How well do first-principles methods describe C5H8N2 (P21/c)?

Volume
- calculated, r²SCAN+rVV10: 8.55 Å³/atom
- experiment: 9.14 Å³/atom (200 K, diffraction)